Relaxed structures from a DFT study of interstitial Ag in HfZrO4 (Cmmm)

They can include metastable forms and reference structures, such as a clean host or a free molecule. Learned potentials proposed many of the starting structures, and made any amorphous part.

A periodic cell (AgHf24O96Zr24, charge +2, atomic moments summing to 0.9 μB), relaxed in r2SCAN:
145
Lattice="-13.71 0 0 -6.855 -6.8707 9.7154 -6.855 6.8707 9.7154" pbc="T T T"
O -2.041 0.035 0.073
Zr -10.31 0.007 1.64
Zr -3.467 -0.011 1.631
O -15.806 -0.001 3.222
Hf -13.723 0.02 3.227
O -11.638 0.004 3.249
O -8.939 -0.013 3.232
O -4.781 -0.014 3.242
Hf -6.861 -0.027 3.261
O -10.282 -2.108 4.838
O -13.713 -1.326 4.838
O -6.846 1.316 4.849
O -10.286 2.102 4.83
Zr -13.71 -3.42 4.854
Zr -6.856 -3.44 4.866
O -17.141 -2.11 4.867
O -6.852 -1.327 4.867
Zr -17.139 0.002 4.866
Zr -10.282 -0.015 4.854
O -13.693 1.324 4.87
O -3.457 2.109 4.859
Hf -10.289 -3.385 6.448
Hf -13.705 -0.051 6.449
Hf -10.228 3.339 6.429
O -15.097 3.399 6.404
O -8.193 3.389 6.445
Hf -17.143 -3.44 6.484
O -15.054 -3.444 6.47
O -12.364 -3.437 6.477
O -8.207 -3.418 6.466
O -5.513 -3.449 6.488
O -15.787 -0.018 6.465
O -11.629 0 6.477
O -8.939 0.01 6.47
Hf -6.85 0.003 6.484
O -4.77 0.012 6.487
Hf -17.19 3.443 6.467
O -5.526 3.433 6.499
O -12.387 3.424 6.572
O -6.928 -5.56 8.095
O -13.719 -5.542 8.097
O -17.127 -4.762 8.097
O -10.212 -4.693 8.097
Zr -13.719 -3.425 8.097
Zr -6.871 -3.432 8.096
O -17.13 -2.115 8.097
O -10.293 -2.096 8.096
O -13.699 -1.34 8.096
O -6.863 -1.321 8.096
Zr -17.121 -0.004 8.096
Zr -10.273 -0.011 8.096
O -13.781 1.257 8.095
O -6.866 1.326 8.096
O -17.065 2.124 8.097
O -10.274 2.107 8.095
Zr -14.014 3.232 8.099
Zr -6.895 3.431 8.097
O -17.108 4.76 8.096
O -10.004 4.76 8.098
Ag -11.996 5.153 8.096
O -13.988 5.546 8.095
O -6.884 5.546 8.097
O -12.39 3.4 9.636
O -15.8 -6.825 9.748
O -19.222 -3.449 9.705
Hf -17.143 -3.439 9.709
O -15.053 -3.445 9.723
O -12.363 -3.436 9.716
Hf -10.288 -3.385 9.743
O -8.206 -3.418 9.728
Hf -13.704 -0.051 9.745
O -18.48 0.013 9.705
O -15.786 -0.018 9.727
O -11.629 0.002 9.716
O -8.939 0.009 9.723
Hf -6.849 0.004 9.709
O -19.237 3.435 9.695
Hf -17.191 3.444 9.726
O -8.195 3.388 9.747
Hf -20.513 6.862 9.725
Hf -13.764 -6.775 9.763
Hf -10.234 3.334 9.765
O -15.099 3.404 9.791
O -20.536 -5.545 11.334
O -17.147 -4.752 11.344
O -10.3 -4.76 11.322
Zr -20.563 -3.439 11.327
Zr -13.71 -3.421 11.339
O -17.141 -2.109 11.326
O -20.562 -1.326 11.326
Zr -17.136 0.004 11.327
Zr -10.282 -0.016 11.339
O -20.557 1.317 11.344
O -13.697 1.32 11.325
O -17.166 2.11 11.333
Zr -13.667 3.442 11.346
O -10.318 4.743 11.3
O -17.162 4.761 11.337
O -20.542 5.547 11.337
O -13.677 5.56 11.3
O -13.706 -5.538 11.362
O -10.28 -2.11 11.355
O -13.711 -1.328 11.354
O -10.281 2.1 11.365
Zr -20.54 3.429 11.356
Hf -17.132 -3.409 12.932
O -12.354 -3.44 12.943
Hf -20.571 -0.025 12.93
O -18.491 -0.012 12.949
O -11.637 0.004 12.943
Hf -17.123 3.417 12.942
O -15.043 3.435 12.94
O -21.909 3.451 12.948
Hf -10.269 -3.456 12.965
O -21.897 -3.435 12.971
O -19.212 -3.422 12.951
O -15.054 -3.422 12.961
O -22.648 -0.016 12.961
O -15.804 0 12.968
Hf -13.724 0.018 12.965
O -19.21 3.431 12.965
O -12.357 3.447 12.959
Hf -10.277 3.459 12.978
O -20.567 1.335 14.544
Zr -20.526 -3.425 14.562
Zr -13.682 -3.443 14.553
O -17.171 -2.125 14.607
O -10.306 -2.112 14.571
O -20.53 -1.309 14.608
O -13.685 -1.326 14.572
Zr -17.18 -0.007 14.562
Zr -10.307 0.006 14.553
O -13.681 1.324 14.575
O -17.15 2.115 14.583
O -10.291 2.118 14.565
O -15.749 0.031 16.117
Hf -20.613 0.1 16.143
O -22.653 0.046 16.161
Hf -13.657 -0.01 16.182
O -11.61 0 16.214
O -18.457 0.034 16.272
Zr -23.952 0.004 17.811
Zr -16.833 0.203 17.808
O -18.46 0.011 19.336
O -25.321 0.001 19.409

A periodic cell (AgHf24O96Zr24, charge -5), relaxed in r2SCAN:
145
Lattice="-13.71 0 0 -6.855 -6.8707 9.7154 -6.855 6.8707 9.7154" pbc="T T T"
O -2.096 0.006 0.032
Zr -3.482 0.026 1.622
Zr -10.171 0.036 1.772
O -15.845 -0.011 3.24
Hf -13.721 0.011 3.239
O -11.725 0.135 3.234
O -4.844 0.154 3.238
Hf -6.872 0.717 3.233
O -9.015 1.325 3.244
Ag -8.3 -1.423 3.261
Zr -10.18 0.042 4.71
O -13.741 -1.336 4.846
O -3.454 2.143 4.84
Zr -13.703 -3.433 4.885
O -3.478 -2.103 4.852
Zr -3.487 0.028 4.855
O -13.759 1.324 4.866
Zr -13.645 3.423 4.854
O -10.485 -2.129 4.972
O -10.49 2.149 5.03
O -6.656 -1.456 5.078
O -6.793 1.392 5.129
O -8.222 -3.469 6.449
O -15.806 0.007 6.445
O -15.066 3.409 6.445
O -5.506 -3.558 6.535
O -12.404 -3.488 6.515
Hf -10.317 -3.461 6.456
Hf -17.141 -3.448 6.49
O -15.072 -3.43 6.473
O -8.895 -0.064 6.513
Hf -6.859 -0.098 6.511
Hf -13.695 -0.02 6.468
O -11.672 -0.029 6.491
O -4.756 0.028 6.518
Hf -17.164 3.466 6.481
O -12.405 3.475 6.529
Hf -10.304 3.514 6.471
O -8.242 3.465 6.462
O -5.502 3.484 6.489
O -17.159 -2.084 8.041
Zr -10.298 0.012 8.001
Zr -6.885 3.403 8.022
O -13.711 5.511 8.016
O -13.715 -5.559 8.053
O -6.895 -5.567 8.114
O -10.274 -4.761 8.124
O -17.119 -4.746 8.096
Zr -6.928 -3.466 8.112
O -10.266 -2.115 8.094
O -13.741 -1.34 8.083
Zr -17.111 0.023 8.08
O -13.752 1.305 8.079
O -6.859 1.312 8.139
O -17.127 2.111 8.069
O -10.264 2.126 8.097
Zr -13.785 3.403 8.079
O -17.125 4.756 8.099
O -6.887 5.529 8.11
Zr -13.739 -3.469 8.171
O -6.857 -1.359 8.175
O -10.304 4.787 8.152
O -11.61 -6.843 9.676
O -8.211 -3.462 9.746
O -19.259 -3.401 9.666
Hf -17.159 -3.358 9.722
O -15.097 -3.402 9.73
O -12.355 -3.386 9.704
Hf -10.309 -3.408 9.711
O -18.48 0.011 9.708
O -15.787 -0.007 9.727
Hf -13.695 -0.032 9.714
O -11.621 0.002 9.698
O -8.934 0.024 9.716
Hf -6.865 0.009 9.726
O -12.363 3.32 9.66
O -19.26 3.386 9.679
Hf -17.173 3.411 9.736
O -15.078 3.408 9.743
Hf -10.288 3.422 9.702
O -8.218 3.44 9.718
O -18.526 6.844 9.707
O -15.748 6.797 9.678
Hf -13.712 6.766 9.681
Hf -20.549 6.853 9.726
O -13.656 -5.475 11.054
O -13.515 5.425 11.13
O -17.332 -4.724 11.162
O -17.336 4.743 11.223
O -20.618 -5.546 11.327
Zr -20.506 -3.447 11.338
O -17.201 -2.106 11.34
O -10.208 -2.08 11.312
O -20.556 -1.327 11.347
O -13.677 -1.292 11.31
Zr -17.142 -0.023 11.344
Zr -10.279 0.011 11.311
O -13.672 1.288 11.316
O -17.183 2.11 11.347
O -10.274 2.121 11.34
Zr -20.563 3.439 11.308
Zr -13.645 3.388 11.308
O -10.329 4.768 11.341
O -20.597 5.536 11.347
O -10.307 -4.728 11.353
O -20.575 1.327 11.351
Zr -13.725 -3.447 11.453
Hf -17.032 -3.696 12.953
O -19.198 -3.487 12.952
O -21.867 -3.404 12.956
Hf -10.245 -3.379 12.954
O -12.242 -3.113 12.954
O -15.148 -2.975 12.952
O -22.643 0.007 12.955
Hf -20.572 -0.007 12.953
O -18.498 0.011 12.954
O -15.789 0.024 12.954
Hf -13.703 -0.049 12.954
O -11.616 0.012 12.955
O -15.059 3.223 12.953
O -21.916 3.435 12.955
O -19.25 3.442 12.953
O -12.344 3.368 12.953
Hf -17.19 3.543 12.953
Hf -10.265 3.453 12.954
Zr -13.725 -3.449 14.453
O -23.919 -2.08 14.597
O -17.199 -2.105 14.569
O -20.554 -1.327 14.56
O -13.679 -1.293 14.599
Zr -23.989 0.012 14.6
Zr -17.142 -0.023 14.563
O -20.575 1.327 14.557
O -13.671 1.284 14.593
O -23.984 2.121 14.567
O -17.183 2.11 14.56
Zr -13.64 3.383 14.601
O -22.643 0.023 16.194
Hf -20.575 0.008 16.181
O -18.48 0.011 16.2
O -15.787 -0.004 16.181
Hf -13.695 -0.034 16.195
O -11.621 0 16.211
Zr -17.111 0.022 17.828
Zr -24.008 0.014 17.912

A periodic cell (AgHf24O96Zr24, charge -4, atomic moments summing to 0.8 μB), relaxed in r2SCAN:
145
Lattice="-13.71 0 0 -6.855 -6.8707 9.7154 -6.855 6.8707 9.7154" pbc="T T T"
O -2.087 0.008 0.036
Zr -3.475 0.024 1.621
Zr -10.18 0.048 1.752
O -15.838 -0.011 3.241
Hf -13.724 0.002 3.24
O -11.701 0.08 3.238
O -4.839 0.168 3.237
Hf -6.881 0.69 3.229
O -9.027 1.319 3.241
Ag -8.329 -1.427 3.296
Zr -10.197 0.063 4.739
O -13.73 -1.342 4.846
O -3.446 2.139 4.844
Zr -13.706 -3.443 4.888
O -10.456 -2.143 4.929
O -3.474 -2.102 4.851
Zr -3.483 0.024 4.857
O -13.736 1.317 4.864
Zr -13.638 3.421 4.855
O -6.68 -1.448 5.046
O -10.491 2.147 5.033
O -6.796 1.378 5.122
O -8.216 -3.473 6.447
O -15.799 0.009 6.441
O -15.058 3.399 6.445
O -12.394 -3.482 6.513
O -5.503 -3.548 6.536
Hf -17.137 -3.448 6.488
O -15.067 -3.437 6.475
Hf -10.312 -3.449 6.456
Hf -6.85 -0.109 6.512
Hf -13.684 -0.027 6.469
O -11.645 -0.03 6.485
O -8.906 -0.037 6.488
O -4.754 0.016 6.517
Hf -17.155 3.458 6.479
O -12.398 3.478 6.534
Hf -10.295 3.512 6.482
O -8.232 3.458 6.459
O -5.493 3.473 6.488
O -17.148 -2.086 8.042
Zr -10.287 0.01 8.025
Zr -6.877 3.395 8.024
O -13.723 5.505 8.025
O -13.711 -5.568 8.06
O -6.885 -5.574 8.116
O -17.113 -4.75 8.094
O -10.267 -4.761 8.116
Zr -6.93 -3.477 8.116
O -10.252 -2.116 8.09
O -13.733 -1.345 8.084
Zr -17.099 0.021 8.084
O -13.74 1.299 8.08
O -6.854 1.302 8.135
O -17.122 2.11 8.079
O -10.263 2.122 8.102
Zr -13.78 3.393 8.077
O -17.112 4.753 8.103
O -6.876 5.522 8.113
Zr -13.735 -3.475 8.171
O -6.87 -1.364 8.167
O -10.293 4.785 8.153
O -19.253 -3.398 9.663
Hf -17.153 -3.364 9.713
O -15.088 -3.407 9.735
O -12.348 -3.393 9.704
Hf -10.302 -3.412 9.714
Hf -20.566 -0.001 9.727
O -18.474 -0.005 9.705
O -15.782 -0.014 9.729
Hf -13.691 -0.036 9.716
O -11.615 -0.002 9.696
O -8.931 0.017 9.715
O -12.362 3.338 9.665
O -19.249 3.391 9.684
Hf -17.167 3.422 9.737
O -15.072 3.406 9.744
Hf -10.283 3.424 9.707
O -8.213 3.432 9.717
Hf -20.534 6.843 9.728
O -18.497 6.841 9.715
O -15.758 6.82 9.707
Hf -13.702 6.756 9.681
O -8.204 -3.472 9.75
O -13.659 -5.484 11.055
O -17.337 -4.731 11.159
O -13.55 5.444 11.173
O -20.593 -5.555 11.332
Zr -20.492 -3.451 11.34
O -17.191 -2.121 11.345
O -10.202 -2.083 11.312
O -20.55 -1.333 11.349
O -13.67 -1.298 11.31
Zr -17.14 -0.048 11.344
Zr -10.278 0.009 11.317
O -20.57 1.318 11.349
O -13.669 1.288 11.32
O -17.18 2.094 11.341
O -10.275 2.12 11.342
Zr -20.566 3.426 11.308
Zr -13.642 3.387 11.305
O -17.303 4.728 11.267
O -10.325 4.77 11.345
O -10.301 -4.731 11.35
O -20.586 5.528 11.35
Zr -13.711 -3.455 11.451
Hf -17.026 -3.693 12.952
O -19.187 -3.492 12.954
O -21.856 -3.415 12.956
Hf -10.233 -3.384 12.954
O -12.232 -3.129 12.956
O -15.132 -2.992 12.953
Hf -13.701 -0.058 12.955
O -22.642 0.005 12.956
Hf -20.568 -0.013 12.955
O -18.49 0.004 12.955
O -15.786 0.016 12.955
O -11.611 0.006 12.956
O -15.058 3.228 12.955
O -21.914 3.434 12.957
O -19.251 3.41 12.953
O -12.348 3.38 12.953
Hf -10.265 3.449 12.955
Hf -17.2 3.455 12.953
Zr -13.71 -3.459 14.456
O -23.912 -2.084 14.598
O -17.189 -2.119 14.565
O -20.549 -1.332 14.562
O -13.67 -1.302 14.599
Zr -23.988 0.008 14.597
Zr -17.139 -0.047 14.568
O -20.57 1.319 14.561
O -13.666 1.279 14.592
O -23.987 2.119 14.568
O -17.181 2.094 14.567
Zr -13.628 3.369 14.609
O -22.64 0.017 16.196
Hf -20.566 0.002 16.183
O -18.474 -0.003 16.206
O -15.78 -0.015 16.182
Hf -13.69 -0.044 16.197
O -11.613 -0.004 16.216
Zr -17.099 0.023 17.826
Zr -23.996 0.009 17.892
O -18.462 0.012 19.395

A periodic cell (AgHf24O96Zr24, charge +1), relaxed in r2SCAN with forces of up to 0.12 eV/Å left:
145
Lattice="-13.71 0 0 -6.855 -6.8707 9.7154 -6.855 6.8707 9.7154" pbc="T T T"
O -8.951 -0.014 0.061
Zr -3.428 0.01 1.603
Zr -10.439 0.114 1.581
Ag -8.563 -1.719 2.57
O -15.785 -0.002 3.223
Hf -13.726 0.003 3.239
O -11.641 0.014 3.261
O -4.725 0.086 3.261
Hf -6.731 0.194 3.27
O -8.938 0.3 3.251
O -10.276 -2.137 4.805
O -6.86 -1.285 4.805
Zr -13.763 -3.435 4.878
Zr -6.855 -3.441 4.868
O -17.129 -2.101 4.855
O -13.719 -1.321 4.855
Zr -17.086 0.013 4.877
Zr -10.286 0.019 4.869
O -13.714 1.327 4.857
O -6.795 1.369 4.914
O -17.124 2.125 4.867
O -10.325 2.125 4.881
Hf -17.152 -3.429 6.472
O -15.073 -3.435 6.491
O -12.379 -3.415 6.47
Hf -10.296 -3.397 6.485
O -8.211 -3.413 6.462
O -5.52 -3.43 6.478
O -15.775 0.013 6.491
Hf -13.697 0.008 6.473
O -11.618 0.007 6.479
O -8.928 -0.008 6.463
Hf -6.844 -0.023 6.485
O -4.76 -0.005 6.47
O -15.065 3.447 6.465
O -12.379 3.45 6.494
Hf -10.297 3.445 6.491
Hf -17.147 3.456 6.469
O -8.21 3.451 6.467
O -5.511 3.472 6.482
O -13.716 -5.548 8.09
O -6.88 -5.541 8.092
O -17.126 -4.743 8.1
O -10.281 -4.741 8.086
Zr -13.71 -3.443 8.098
Zr -6.874 -3.433 8.101
O -17.146 -2.093 8.079
O -10.278 -2.099 8.098
O -13.704 -1.329 8.079
O -6.86 -1.322 8.098
Zr -17.139 0.019 8.098
Zr -10.262 0.012 8.102
O -13.723 1.322 8.101
O -6.857 1.32 8.087
O -17.131 2.127 8.091
O -10.259 2.119 8.092
Zr -13.759 3.438 8.083
Zr -6.861 3.43 8.084
O -17.119 4.77 8.104
O -10.275 4.771 8.103
O -13.729 5.55 8.103
O -6.863 5.549 8.104
Hf -13.698 -6.866 9.708
O -8.939 -6.86 9.718
Hf -6.88 -6.866 9.709
O -18.507 -6.816 9.661
O -11.618 -6.835 9.693
O -19.228 -3.411 9.702
Hf -17.147 -3.388 9.692
O -15.063 -3.416 9.717
O -12.367 -3.414 9.711
Hf -10.287 -3.428 9.718
O -8.206 -3.43 9.72
Hf -20.562 0.006 9.718
O -18.48 -0.006 9.711
O -15.785 -0.004 9.717
Hf -13.701 -0.037 9.691
O -11.62 -0.014 9.701
O -8.932 0.009 9.722
O -19.23 3.415 9.694
Hf -17.149 3.443 9.707
O -12.339 3.395 9.658
Hf -10.255 3.444 9.708
O -8.198 3.437 9.719
O -15.04 3.462 9.779
O -20.545 -5.545 11.332
O -13.68 -5.515 11.303
O -10.28 -4.751 11.329
O -17.209 -4.714 11.305
Zr -20.564 -3.425 11.334
Zr -13.714 -3.4 11.331
O -17.132 -2.107 11.349
O -10.288 -2.106 11.338
O -20.56 -1.315 11.337
O -13.717 -1.314 11.349
Zr -17.135 -0.022 11.331
Zr -10.287 0.003 11.335
O -20.567 1.329 11.329
O -13.633 1.291 11.304
O -17.171 2.095 11.304
O -10.307 2.124 11.332
Zr -13.546 3.329 11.294
Zr -20.564 3.439 11.319
O -17.359 4.753 11.32
O -10.299 4.768 11.329
O -20.547 5.551 11.329
O -13.486 5.571 11.321
O -21.919 3.45 12.938
O -21.91 -3.433 12.951
O -19.219 -3.428 12.954
Hf -17.14 -3.444 12.965
O -15.06 -3.447 12.957
O -12.368 -3.446 12.955
Hf -10.28 -3.432 12.953
O -22.648 0.012 12.951
Hf -20.569 0.011 12.952
O -18.48 0.025 12.954
O -15.788 0.028 12.957
Hf -13.711 0.022 12.966
O -11.63 0.004 12.954
O -15.054 3.137 12.969
Hf -17.262 3.254 12.989
O -19.268 3.365 12.977
O -12.352 3.439 12.977
Hf -10.267 3.447 12.955
Zr -20.559 -3.43 14.566
Zr -13.713 -3.388 14.578
O -17.142 -2.117 14.567
O -10.289 -2.103 14.565
O -20.559 -1.32 14.565
O -13.707 -1.304 14.566
Zr -17.137 -0.035 14.579
Zr -10.29 0.008 14.566
O -20.579 1.324 14.582
O -13.665 1.323 14.598
O -17.201 2.081 14.631
O -10.281 2.122 14.572
O -22.638 0.002 16.181
Hf -20.557 -0.006 16.185
O -18.482 -0.023 16.198
O -15.782 -0.001 16.182
Hf -13.695 0.004 16.207
O -11.614 -0.002 16.209
Zr -23.945 0.012 17.799
Zr -17.13 0.019 17.8

A periodic cell (AgHf12O48Zr12, charge -1), relaxed in r2SCAN with forces of up to 0.14 eV/Å left:
73
Lattice="6.855 -6.8707 0 -6.855 -6.8707 0 0 0 -9.7154" pbc="T T T"
O -1.373 -10.301 -9.667
Hf -6.8 -6.883 -9.69
O -2.069 -6.879 -9.694
O 4.832 -6.897 -9.588
O -1.334 -3.688 -9.501
O 0.05 -12.416 -8.097
Zr 0.084 -10.297 -8.124
O -3.461 -8.986 -8.125
O 3.384 -9.008 -8.14
O 0.032 -8.202 -8.149
Zr -3.447 -6.888 -8.103
Zr 3.384 -6.885 -8.06
O 0.102 -5.593 -8.061
O -3.457 -4.797 -8.123
O 3.359 -4.76 -8.118
Zr 0.109 -3.475 -8.09
O 0.039 -1.341 -8.102
Hf -3.372 -10.315 -6.492
O 1.358 -10.272 -6.471
O -1.314 -10.247 -6.539
O -2.09 -6.96 -6.494
O -4.793 -6.9 -6.489
Hf -0.01 -6.943 -6.488
O 4.746 -6.881 -6.475
Hf 6.797 -6.878 -6.49
Hf -3.382 -3.467 -6.503
O -1.308 -3.421 -6.523
O 1.402 -3.441 -6.452
O 2.063 -6.943 -6.445
O 3.54 -9.036 -4.952
O -0.065 -5.517 -5.002
O 3.542 -4.778 -4.965
O -0.016 -12.417 -4.914
Zr -0.031 -10.293 -4.866
Zr -3.459 -6.923 -4.88
O -3.448 -4.803 -4.923
Zr 0.044 -3.388 -4.887
O -3.47 -9.03 -4.83
O 0.069 -8.155 -4.765
Zr 3.343 -6.948 -4.776
O -0.005 -1.298 -4.849
O -1.337 -3.654 -3.391
Hf 0.048 -13.675 -3.266
O 1.262 -10.565 -3.28
O -1.413 -10.334 -3.284
O -2.086 -6.786 -3.294
O 4.816 -6.848 -3.29
Hf -0.016 -6.586 -3.286
O 2.05 -6.158 -3.338
Hf 3.273 -3.618 -3.272
Hf -3.373 -3.506 -3.264
O -4.762 -6.868 -3.235
O 1.256 -3.394 -3.197
Ag 1.881 -8.497 -2.448
O -3.418 -9.021 -1.681
O -0.164 -8.141 -1.651
O -0.104 -12.428 -1.588
Zr -0.209 -10.353 -1.628
Zr -3.35 -6.93 -1.637
Zr 3.683 -6.837 -1.574
O -0.097 -5.473 -1.575
O -3.472 -4.806 -1.633
O 3.544 -4.761 -1.561
Zr -0.366 -3.305 -1.583
O 0.018 -1.273 -1.64
O 4.345 -9.239 -1.524
O 1.338 -10.3 -0.089
O 2.123 -6.879 -0.05
O 1.289 -3.386 -0.09
O -4.748 -6.9 -0.04
Hf 0.029 -6.818 -0.013
Hf -3.403 -3.476 -0.013
Hf 3.347 -3.409 -0.02

A periodic cell (AgHf24O96Zr24, charge -3), relaxed in r2SCAN:
145
Lattice="-13.71 0 0 -6.855 -6.8707 9.7154 -6.855 6.8707 9.7154" pbc="T T T"
O -2.085 0.009 0.041
Zr -3.465 0.021 1.625
Zr -10.223 0.065 1.68
O -15.82 -0.017 3.248
Hf -13.72 -0.017 3.245
O -11.638 -0.014 3.242
O -4.839 0.167 3.241
Hf -6.868 0.634 3.232
O -9.125 1.273 3.242
Ag -8.451 -1.396 3.334
Zr -10.252 0.088 4.826
O -3.454 2.132 4.845
Zr -13.721 -3.452 4.896
O -10.471 -2.156 4.923
O -3.48 -2.1 4.854
O -13.723 -1.346 4.856
Zr -3.477 0.02 4.863
O -13.705 1.301 4.861
Zr -13.636 3.418 4.861
O -6.734 -1.425 4.997
O -6.84 1.359 5.116
O -10.527 2.147 5.051
O -15.8 0.01 6.446
O -15.065 3.381 6.446
O -12.406 -3.492 6.521
O -8.228 -3.469 6.453
O -5.518 -3.526 6.531
Hf -17.148 -3.45 6.487
O -15.079 -3.441 6.485
Hf -10.325 -3.448 6.463
Hf -6.854 -0.122 6.512
Hf -13.7 -0.034 6.483
O -11.637 -0.028 6.49
O -8.94 -0.024 6.468
O -4.769 0.003 6.509
Hf -17.157 3.448 6.483
O -12.405 3.487 6.545
Hf -10.297 3.52 6.498
O -8.239 3.452 6.462
O -5.498 3.454 6.49
O -17.156 -2.087 8.041
Zr -6.884 3.384 8.027
O -13.754 5.503 8.039
O -13.726 -5.58 8.077
O -6.881 -5.583 8.12
O -17.129 -4.755 8.093
O -10.277 -4.765 8.121
Zr -6.935 -3.485 8.122
O -10.26 -2.115 8.098
O -13.732 -1.349 8.09
Zr -17.116 0.021 8.095
Zr -10.29 0.006 8.075
O -13.74 1.292 8.087
O -6.87 1.288 8.129
O -17.131 2.104 8.086
O -10.278 2.118 8.112
Zr -13.793 3.387 8.083
O -17.119 4.755 8.105
O -6.873 5.517 8.119
Zr -13.744 -3.484 8.179
O -6.896 -1.368 8.164
O -10.299 4.786 8.163
O -19.262 -3.39 9.664
Hf -17.16 -3.359 9.707
O -15.097 -3.413 9.741
O -12.355 -3.411 9.715
Hf -10.308 -3.419 9.721
Hf -20.572 -0.006 9.731
O -18.484 -0.018 9.707
O -15.794 -0.023 9.728
Hf -13.706 -0.041 9.729
O -11.625 -0.007 9.706
O -8.941 0.014 9.724
O -19.261 3.38 9.688
Hf -17.18 3.423 9.74
O -12.379 3.363 9.681
Hf -10.298 3.423 9.718
O -8.225 3.429 9.718
Hf -13.703 6.744 9.692
Hf -20.546 6.836 9.726
O -18.485 6.84 9.726
O -15.791 6.832 9.739
O -8.211 -3.49 9.756
O -15.087 3.41 9.751
O -13.704 -5.5 11.07
O -17.368 -4.736 11.149
O -13.611 5.473 11.237
O -20.565 -5.572 11.345
Zr -20.505 -3.455 11.342
O -10.203 -2.087 11.314
O -13.688 -1.304 11.32
Zr -10.289 0.005 11.334
O -13.686 1.291 11.328
O -17.192 2.079 11.339
O -10.288 2.117 11.348
Zr -20.585 3.417 11.309
Zr -13.664 3.394 11.314
O -17.314 4.716 11.283
O -10.306 -4.738 11.358
O -17.193 -2.134 11.354
O -20.56 -1.339 11.353
Zr -17.147 -0.065 11.35
O -20.583 1.309 11.35
O -10.33 4.772 11.353
O -20.58 5.524 11.352
Zr -13.704 -3.471 11.459
Hf -17.044 -3.7 12.956
O -19.193 -3.497 12.955
O -21.859 -3.424 12.961
Hf -10.232 -3.386 12.96
O -12.231 -3.12 12.96
O -15.137 -3.046 12.961
Hf -13.716 -0.059 12.96
O -22.651 0.001 12.962
Hf -20.574 -0.019 12.961
O -18.498 -0.002 12.96
O -15.798 0.007 12.962
O -11.623 0.002 12.961
O -15.077 3.248 12.962
O -21.928 3.433 12.963
O -19.27 3.384 12.958
Hf -17.232 3.403 12.955
O -12.365 3.386 12.959
Hf -10.277 3.447 12.96
Zr -13.701 -3.477 14.458
O -23.916 -2.088 14.607
O -17.196 -2.129 14.568
O -20.557 -1.337 14.568
O -13.685 -1.309 14.6
Zr -17.149 -0.062 14.573
Zr -24.001 0.003 14.59
O -20.582 1.311 14.57
O -13.681 1.28 14.598
O -17.192 2.082 14.579
O -10.291 2.116 14.572
Zr -13.649 3.369 14.611
Hf -13.705 -0.053 16.196
O -22.652 0.015 16.199
Hf -20.572 -0.003 16.19
O -18.484 -0.014 16.216
O -15.792 -0.023 16.194
O -11.623 -0.01 16.219
Zr -17.114 0.024 17.827
Zr -23.999 0.005 17.854
O -18.476 -0.001 19.416

A periodic cell (AgHf12O48Zr12, charge -3), relaxed in r2SCAN with forces of up to 0.14 eV/Å left:
73
Lattice="6.855 -6.8707 0 -6.855 -6.8707 0 0 0 -9.7154" pbc="T T T"
O -1.424 -10.292 -9.697
Hf -6.794 -6.832 -9.693
O -2.09 -6.801 -9.651
Hf -0.004 -6.722 -9.704
O 2.068 -6.598 -9.662
O 1.293 -10.577 -9.574
O 4.825 -6.842 -9.605
O -1.383 -3.656 -9.5
O 0.014 -8.173 -8.169
Zr -0.046 -10.305 -8.118
O -3.494 -8.932 -8.114
O 3.342 -8.936 -8.126
Zr -3.46 -6.79 -8.085
Zr 3.366 -6.841 -8.098
O 3.403 -4.695 -8.072
Zr 0.029 -3.434 -8.091
O 0.013 -1.319 -8.119
O -0.047 -12.439 -8.047
O 0.001 -5.553 -8.005
O -3.481 -4.735 -8.045
O -1.388 -10.254 -6.47
Hf 3.406 -10.256 -6.479
Hf -3.427 -10.242 -6.478
O 1.302 -10.234 -6.482
O -4.815 -6.862 -6.476
O -2.098 -6.912 -6.476
Hf -0.02 -6.947 -6.478
O 2.046 -6.873 -6.475
O 4.738 -6.862 -6.479
Hf 6.797 -6.893 -6.476
O 1.358 -3.429 -6.48
O -1.366 -3.338 -6.476
O -0.052 -12.441 -4.908
Zr -3.463 -6.792 -4.868
O -0.009 -5.549 -4.948
O -3.481 -4.734 -4.915
O 3.404 -4.696 -4.879
Zr 0.041 -3.433 -4.857
Zr -0.029 -10.304 -4.841
O -3.494 -8.931 -4.84
O 3.336 -8.939 -4.838
O 0.021 -8.172 -4.782
Zr 3.37 -6.842 -4.848
O 0.018 -1.318 -4.834
O -1.383 -3.639 -3.455
O 1.293 -10.599 -3.376
O -1.42 -10.292 -3.264
O 4.822 -6.852 -3.341
Hf -6.795 -6.828 -3.26
O -2.092 -6.802 -3.303
Hf -0.007 -6.722 -3.254
O 2.057 -6.594 -3.304
Hf 3.399 -10.248 -3.169
O -4.757 -6.83 -3.22
O 1.257 -3.388 -3.187
Hf 3.334 -3.398 -3.237
O -0.085 -12.432 -1.615
Zr -0.059 -10.342 -1.621
O -3.441 -8.947 -1.619
Ag 1.925 -8.578 -1.637
O -0.258 -8.093 -1.616
Zr -3.336 -6.851 -1.62
Zr 3.753 -6.739 -1.613
O -0.119 -5.459 -1.619
O -3.384 -4.808 -1.62
O 3.403 -4.695 -1.621
Zr -0.397 -3.304 -1.617
O -2.331 -2.366 -1.611
O 0.063 -1.257 -1.619
Hf 3.397 -10.245 -0.077
O -4.754 -6.829 -0.019
O 1.255 -3.385 -0.046
Hf 3.327 -3.4 -0.002
